Within r2SCAN, Sr₂IrO₄ (distrontium iridium tetroxide) (P4/mmm) (biaxial ε∥ = -3%, (100) plane) is found to have a lattice constant c of 3.290 Å, a crystallographic density Dx of 6.527 g/cm³, a mean distance to the closest neighbouring atom of 2.115 Å, a shortest Ir–neighbor distance in the first coordination shell of 1.910 Å, a distance from Ir to its farthest first-shell neighbor of 1.910 Å and a perpendicular strain ε⊥ along the (100) normal of 1.167 %.
Within PBEsol, Pd₂BiTe (P6̄m2) is found to have a DOS near EF (about ±0.2 eV) of 0.512 states/eV per atom and a mean Fermi speed of 5.968 10⁵ m/s.
FePt₆Cd (P4/mmm) was studied in rMS-RPBEl, where its DOS near EF (about ±0.2 eV) equals 0.733 states/eV per atom, its spin polarization P close to the Fermi level equals 7.24 % and its highest spin magnetic moment among all atomic sites equals 3.410 μB.
In experiments on C30H16N9 (P-1) at ambient pressure, the volume is 11.43 Å³/atom (100 K, diffraction). C₃₀H₁₆N₉ (P1̄) (external pressure of 1 GPa) was studied in HSE06+D3(BJ), where its mean atomic volume equals 10.5 Å^3/atom.
Within PBEsol, Ru2PtNiAl4 (P4mm) (on the lattice of Ru2CoNiAl4) is found to have a calculated bandgap energy of 0.00 eV.
LiAg2BiCl6 (R3) was studied in HSE06 (remark: doubtful: it includes the strain energy of another functional's geometry), where its heat of formation equals -1.02 eV per atom.
RbKAgAs (P2₁/m) was studied in HSE06, where its effective mass of electrons equals 0.28 m_e.
Within TPSS, W2FeB2 (P4/mbm) is found to have a DOS near EF (about ±0.2 eV) of 0.444 states/eV per atom, a spin polarization P close to the Fermi level of -34.35 % and a highest spin magnetic moment among all atomic sites of 1.610 μB.